sodium oxide [Fm-3m], neutral Cu(i), in the oxygen-rich limit, using a cell of 48 atoms / r2SCAN+rVV10 / defect formation energy 3.68 eV
In2AlNAs2 (100) [Imm2], 7.7 Å thick film / GGA-PBE / ionization energy 4.78 eV
Co2FeAl [P4/mmm] / EAM (force field) / shear modulus (Hill average) 60.42 GPa / Young's modulus (Hill average) 158.3 GPa / elastic constant C11 185.0 GPa / elastic constant C12 130.7 GPa / elastic constant C13 115.6 GPa / elastic constant C33 165.5 GPa
WMo2 (100) [Fmmm], 4.7 Å thick film / WC / work function 3.67 eV
Ta2W2Mo (110) [I4mm], 4.6 Å thick film / GGA-PBE / mean distance to the nearest neighbour 2.613 Å / distance between the film's outermost nuclei 2.176 Å / shortest distance between two atoms 2.527 Å
CdZnO2 [P3m1], Al substituting for Zn, 1 in 9 / GGA-PBEsol / lattice constant a 3.362 Å / lattice constant c 5.664 Å / mean distance from the doped site to its 4 nearest neighbours 1.818 Å / change in volume per atom -0.538 %
Bi2Sb2Se3Te3, neutral Se(Sb) (3-fold site) in a sheet, periodic cell with 20 atoms / DFT-LDA (remark: doubtful) / work function 5.29 eV
TiVO4 (100) [P-421m], 6.8 Å thick film / WC / largest spin moment on one atom 1.434 μB
Cu2SeBr [R3m] / r2SCAN meta-GGA / lattice constant a 3.887 Å / lattice constant c 19.79 Å
Ti7NbC4 [R3m], Cl substituting for C (next to 1 Nb and 5 Ti), 25% Cl / GGA-PBEsol / density of states within about 0.4 eV of the Fermi level 0.731 states/eV per atom
Li3PSeS3 [Cm], Br(Se), 1 of 8 replaced / DFT-LDA / net spin moment of the cell 1 μB / largest spin moment on one atom 0.197 μB
Ga3Bi3Al2O12 [R3] / r2SCAN meta-GGA (remark: doubtful: it includes the strain energy of another functional's geometry) / energy of mixing from Bi3AlO6 and Ga3AlO6 in the R3 structure 38.16 meV/atom
Ni [Fm-3m] / MACE-MPA-0 (machine-learned potential) / volume 10.9 Å³/atom; vs experiment: volume 10.94 Å³/atom (diffraction)
Ta5Ge3 [Fmmm], Ga(Ge) (9-fold site), 1 of 12 replaced / PET-OMAD-S (machine-learned potential) / substitution energy 0.18 eV
ordered MoS0.25Se1.75 [Cm] / r2SCAN+D3(BJ) / calculated band gap 0.97 eV
GeSi3C3Sn (11-20) [P3m1], 8.3 Å thick film / PET-MAD-S 1.6 (machine-learned potential) / surface energy 1.04 J/m2
PtSn4 [C2/c], neutral O(i), periodic cell with 30 atoms / GGA-PBEsol / density of states within about 0.4 eV of the Fermi level 0.335 states/eV per atom
Ta2NbC3 [Immm], Mn(Ta), 10% Mn doping / GGA-PBE / lattice constant a 3.157 Å / lattice constant b 4.467 Å / lattice constant c 9.474 Å / mean distance from the doped site to its 6 nearest neighbours 2.191 Å / change in volume per atom -0.944 %
TaNbCN [R3m] / GGA-PBEsol / volume 10.8 Å³/atom
2H-TaS2 [P63/mmc], sheet, 1 layer / optB86b-vdW (remark: doubtful: it includes the strain energy of another functional's geometry) / energy of formation -1.14 eV/atom
NiCo2Si6 [P-3m1] / r2SCAN meta-GGA / density of states within about 0.2 eV of the Fermi level 0.209 states/eV per atom
Ga2AlAsSb2 (010) [Imm2], 6.4 Å thick film / GGA-PBE / electron affinity 4.66 eV
FeCoNi (100) [I4mm], 4.9 Å thick film / GGA-PBEsol / net moment 1.71 μB/atom
monoclinic silver carbonate (001), 5.0 Å thick film / LAK / ionization energy 6.08 eV